[PBEsol] monoclinic AgRbBi₂S₄ [C2, #5]: conduction-band effective mass = 0.29 m₀
[PET-MAD-S 1.6 (machine-learned potential)] trigonal Rb₂AgRhH₆ [P-3m1, #164]: frequency of the lowest Γ-point optical mode (negative values denote imaginary frequencies) = 48.81 1/cm
[LDA] rhombohedral Y₂SnS [R-3m, #166]: average volume per atom = 23.2 Å³ per atom
[PBEsol] tetragonal BaZrCu [P4/nmm, #129]: average volume per atom = 26.3 Å³ per atom
[r2SCAN] In3Al2N5 [I-4m2]: calculated bandgap energy = 0.85 eV [lab value: Al0.40In0.60N (alloy, P63mc): optical gap = 2.3 eV (film, 298 K, apparent gap, high residual carrier concentration, optical transmittance)]
[LDA] orthorhombic MgSnPSb [I2₁2₁2₁, #24]: calculated bandgap energy = 0.46 eV
[HSE06] TaAl [P63/mmc]: calculated bandgap energy = 0.00 eV [lab value: TaAl (phase not stated): band gap = 0 eV (metallic, no gap)]
[SevenNet-l3i5 (machine-learned potential)] orthorhombic MgHfAg₄ [Cmmm, #65]: average volume per atom = 18.7 Å³ per atom
[HSE06] TiVCr4 [F-43m], on the lattice of TiTaCr4: average DOS within approximately ±0.2 eV of the Fermi level = 0.440 states/eV per atom
[r2SCAN] rhombohedral K₂AlTlI₆ [R3, #146]: static dielectric constant = 10.8
[r²SCAN+D3(BJ)] monoclinic SbNS₂F₆ [C2/m, #12], at 1 GPa: average volume per atom = 15.5 Å³ per atom
[r2SCAN] monoclinic ScInAl₂N₄ [C2/m, #12], +2% biaxial strain in the (001) plane: average volume per atom = 10.4 Å³ per atom
[SOGGA] rhombohedral CoCrO₃ [R-3, #148]: calculated bandgap energy = 0.18 eV
[rVV10] monoclinic In₆TeS₅ [Cm, #8]: bulk modulus B0 = 27 GPa
[MACE-MPA-0 (machine-learned potential)] tetragonal Ir₃ZnGa₂ [P4/mmm, #123]: frequency of the lowest Γ-point optical mode (negative values denote imaginary frequencies) = 71.48 1/cm
[PBEsol] tetragonal CuIn₃Sb₂Te₂ [P-4m2, #115]: frequency of the lowest Γ-point optical mode (negative values denote imaginary frequencies) = 33.08 1/cm
[LDA] triclinic MgGa₂O₃Se [P1, #1] (remark: doubtful: it includes the strain energy of another functional's geometry): heat of formation = -1.95 eV/atom
[MS1] InGaAl2P4 [Cm], -3% biaxial strain in the (001) plane: average volume per atom = 21.0 Å³ per atom
[BEEF-vdW] monoclinic NiWO₄ [P2/c, #13] (remark: not the ground state): average volume per atom = 11.1 Å³ per atom [lab value: volume = 10.65 Å³/atom (diffraction)]
[HISS] tetragonal MgNb₂Ru₃ [P4/mmm, #123] (remark: without LO-TO splitting): highest Γ-point phonon frequency = 357 1/cm
[GFN1-xTB (tight binding)] B1 InN (remark: without LO-TO splitting): highest Γ-point phonon frequency = 257 1/cm [lab value: InN (F-43m): highest zone-centre phonon = 457 cm⁻¹ (film, Raman scattering)]
[PBEsol] tetragonal Rb₂Mg₂PAs [P4mm, #99]: Debye temperature (elastic) = 258.4 K
[LDA] tetragonal ordered Ge₀.₂₅Si₀.₇₅ [P-4m2, #115], at 6 GPa (remark: doubtful: the gap is so narrow that the bands may be crossed or inverted): calculated minimum direct band gap = 0.393 eV
[PBEsol] cubic NaCaSb [F-43m, #216], on the lattice of NaCaAs: calculated minimum direct band gap = 1.715 eV